Computed values

With rev-vdW-DF2, we obtain for trigonal In5SbSe9 (space group P31m) a mean atomic volume of 27 Å³/atom.
Calculations on tetragonal Al4NiCo5Ti2 (space group I4/mmm) (uniaxial [001] strain of +1%) with PBEsol yield a mean atomic volume of 12 Å³/atom.
Calculations on Ta6VFe (space group Cmmm) with r²SCAN yield a mean atomic volume of 17 Å³/atom.
Calculations on rhombohedral In2O6BrCl (space group R3m) with HSE06 yield a mean atomic volume of 20 Å³/atom.
Calculations on TaTi2C2 (space group P63/mmc) with MACE-MPA-0 (machine-learned potential) yield a mean atomic volume of 13 Å³/atom.
With PBEsol, we obtain for Al3Y3AgCuHg (space group P-6) a mean atomic volume of 20 Å³/atom.
Calculations on tetragonal IrU2C2 (space group I4/mmm) with MACE-MPA-0 (machine-learned potential) yield a mean atomic volume of 15 Å³/atom. Measurements on it find a volume of 15.12 Å³/atom (diffraction).
Calculations on Na2MnSiSe4 (space group P-4) with PBEsol yield a mean atomic volume of 25 Å³/atom.
With PBEsol, we obtain for alpha-tellurium dioxide (space group P41212) (uniaxial [001] strain of -1%) a mean atomic volume of 14 Å³/atom. Experimentally, unstrained TeO2 (P41212) has a volume of 14.70 Å³/atom (diffraction).
With mBEEF, we obtain for GeSc2Se2Te2 (space group R-3m) a mean atomic volume of 31 Å³/atom.
Calculations on Ti2SnO (space group P63/mmc) with r²SCAN yield a mean atomic volume of 15 Å³/atom.
With PET-MAD-S 1.6 (machine-learned potential), we obtain for tetragonal IrNb (space group P4/mmm) ((100) biaxial strain, ε = -0.8%) a mean atomic volume of 16 Å³/atom. As measured, unstrained IrNb (P4/mmm) has a volume of 15.65 Å³/atom (diffraction).
With LDA, we obtain for cubic CO2 (carbon dioxide) (space group Fm-3m) a mean atomic volume of 7 Å³/atom. Experiment gives CO2 (Pa-3) a volume of 14.82 Å³/atom (150 K, diffraction).
Calculations on monoclinic Co7RuTa4 (space group P2/m) ((001) biaxial strain, ε = +2.4%) with PBEsol yield a mean atomic volume of 13 Å³/atom.
Calculations on Be2Cd3SSe4 (space group I-4m2) (+1.5% biaxial strain in the (001) plane) with HSE06 yield a mean atomic volume of 23 Å³/atom.
With PBEsol, we obtain for tetragonal Ni12Pt3Fe (space group P4/mmm) (pressurized to 2 GPa) a mean atomic volume of 11 Å³/atom.
Calculations on orthorhombic AuPt2Ni2Sc (space group Imm2) ((001) biaxial strain, ε = +0.8%) with PET-MAD-S 1.6 (machine-learned potential) yield a mean atomic volume of 15 Å³/atom.
Calculations on Na2LiSbSe4 (space group I-4) with r²SCAN yield a mean atomic volume of 28 Å³/atom.
With PBEsol, we obtain for tetragonal AlFe3Ta2 (space group P4/mmm) a mean atomic volume of 13 Å³/atom.
With PBEsol, we obtain for Nb2InO6 (space group C2/m) (at 4 GPa) a mean atomic volume of 13 Å³/atom.
Calculations on Ti3TaAl2N2 (space group P-3m1) (-0.5% uniaxial strain along [11-20]) with PBEsol yield a mean atomic volume of 13 Å³/atom.
Calculations on orthorhombic Al5InNAs5 (space group Pmm2) with HSE06 yield a mean atomic volume of 21 Å³/atom.
With SCAN, we obtain for cubic VGaBa2O6 (space group Fm-3m) a mean atomic volume of 12 Å³/atom.
With PET-OMAD-S (machine-learned potential), we obtain for tetragonal SnZnCdMgS4 (space group I-4) a mean atomic volume of 24 Å³/atom.
With PBEsol, we obtain for tetragonal Ni5Co3Mn2 (space group P4/mmm) a mean atomic volume of 10 Å³/atom.
With r2SCAN+rVV10, we obtain for orthorhombic PbBaNCl (space group Pmm2) a mean atomic volume of 27 Å³/atom.
With PBEsol, we obtain for monoclinic CuRu3Ti4 (space group C2/m) a mean atomic volume of 14 Å³/atom.
Calculations on monoclinic Bi2Ni2Pd2Zr3Sb2 (space group Pm) with PET-OMat-S (machine-learned potential) yield a mean atomic volume of 21 Å³/atom.
With HSE06, we obtain for orthorhombic GaInAg4 (space group Cmcm) a mean atomic volume of 18 Å³/atom.
Calculations on monoclinic AgTe2O5 (space group C2/c) with r2SCAN+D3(BJ) yield a mean atomic volume of 15 Å³/atom.
Calculations on tetragonal Cr5Se4 (space group I4/m) with PBEsol yield a mean atomic volume of 15 Å³/atom.
With r²SCAN, we obtain for Chevrel-phase Mo3S4 (uniaxial [1-100] strain of -2.25%) a mean atomic volume of 19 Å³/atom. Experimentally, unstrained Mo3S4 (R-3) has a volume of 18.99 Å³/atom (diffraction).